Calculated properties

Formula & Space group & expt. & Functional & Remark & Formation energy [eV/atom] \\
\hline
IrAu & Pm-3m & - & LDA & doubtful & 0.61 \\
SnSe & P6_3/mmc & SnSe (Pnma): formation enthalpy -83.27 kJ/mol (298 K, Knudsen effusion mass spectrometry) & MACE-MPA-0 (machine-learned potential) & doubtful: it includes the strain energy of another functional's geometry & -0.39 \\
CoTi2 & Fm-3m & - & PBEsol & - & -0.04 \\
Lu2YN3 & Immm & - & r²SCAN & - & -2.04 \\
Li6Fe5NiO12 & C2/m & - & PBE+U & - & -1.85 \\
SiSn & Cm & - & PBE & - & 0.13 \\
AgNiSn2 & P-3m1 & - & vdW-DF & - & 0.04 \\
Tb5Gd3Ni2Ag2 & F-43m & - & PBE+U & - & -0.26 \\
Si3P4 & P6_3/m & - & PBEsol & - & 0.08 \\
TiTaAl4 & Amm2 & - & r²SCAN & - & -0.38 \\
orthorhombic PtSi & - & formation enthalpy -120 kJ/mol (298.15 K) & SCAN & doubtful: it includes the strain energy of another functional's geometry & -0.81 \\
ScAlN2 & R-3m & - & WC & - & -1.88 \\
Na2CoV3O8 & R3c & - & PBE+U & - & -2.21 \\
SnSi2CGe2 & P3m1 & - & WC & - & 0.37 \\
As8Te9 & R-3m & - & MACE-MPA-0 (machine-learned potential) & doubtful: it includes the strain energy of another functional's geometry & 0.00 \\
Ru2Ni2SiGe & P3m1 & - & PBE & - & -0.28 \\